crystal, symmetry, case, experiment, method, result
orthorhombic Ni3Zn3Ge2, No. 25, -, -, r²SCAN, unit cell dimension a 4.267 Å; lattice parameter b 5.329 Å; lattice constant c 4.465 Å
rhombohedral GaAl3P2Sb2, No. 160, -, -, PBE, unit cell dimension a 4.151 Å; lattice constant c 40.80 Å; density ρ 3.732 g/cc; mean NN distance 2.483 Å; shortest interatomic distance 2.381 Å
BeSiP2, R3m, -, -, PBEsol, unit cell dimension a 3.605 Å; lattice constant c 17.55 Å; density ρ 2.499 g/cc; mean NN distance 2.164 Å; shortest interatomic distance 2.135 Å
SnSi3C4, P3m1, "Ga substituting for Sn, under -1.5% of biaxial strain in the (0001) plane (on the ordered crystal's own axes), 1 in 4", -, PBEsol, unit cell dimension a 3.147 Å; lattice constant c 10.54 Å; average distance from the dopant site to its 4 nearest neighbors 1.989 Å; change in average atomic volume -0.435 %
HfZrTi2O8, Pm, "N substituting for O (site 1 of 8), 6.25% N", -, LDA, unit cell dimension a 6.178 Å; lattice parameter b 3.850 Å; lattice constant c 9.154 Å; average distance from the dopant site to its 3 nearest neighbors 2.049 Å; change in average atomic volume 1.113 %
c-silicon, -, -, "a = 5.43 Å (face-centred cubic), density = 2.33 g/cm³ (cubic, 298 K)", r²SCAN, unit cell dimension a 5.449 Å; density ρ 2.306 g/cc; mean NN distance 2.360 Å; average bond length from Si to its 4 closest atoms 2.360 Å
monoclinic TaMoS2Se2, No. 6, -, -, PBE+D3(BJ), unit cell dimension a 5.709 Å; lattice parameter b 3.300 Å; lattice constant c 6.364 Å; density ρ 7.277 g/cc; mean NN distance 2.469 Å; β (conventional cell) 108.3 degrees
monoclinic ZrGe2SiO8, No. 6, -, -, r²SCAN, unit cell dimension a 4.464 Å; lattice parameter b 2.924 Å; lattice constant c 9.018 Å; density ρ 5.539 g/cc; mean NN distance 1.869 Å; average bond length from Zr to its 6 closest atoms 2.066 Å
orthorhombic BiSbTe3, No. 26, -, -, PBE+D3(BJ), unit cell dimension a 4.275 Å; lattice parameter b 12.13 Å; lattice constant c 12.53 Å
hexagonal titanium arsenide, No. 194, -, "a = 3.64, c = 12.06 Å (powder)", PBE, unit cell dimension a 3.650 Å; lattice constant c 12.10 Å; density ρ 5.841 g/cc; mean NN distance 2.568 Å; shortest interatomic distance 2.541 Å
tetragonal HfZr2TiO8, No. 82, "Y at the Zr position (4-fold site), 1 in 8", -, PBEsol, unit cell dimension a 5.036 Å; lattice constant c 10.37 Å; average distance from the dopant site to its 4 nearest neighbors 2.217 Å; change in average atomic volume 1.072 %
monoclinic Hf3S2Se2Te2, No. 12, -, -, rev-vdW-DF2, unit cell dimension a 14.44 Å; lattice parameter b 3.772 Å; lattice constant c 9.416 Å; density ρ 6.956 g/cc; mean NN distance 2.649 Å; β (conventional cell) 109.5 degrees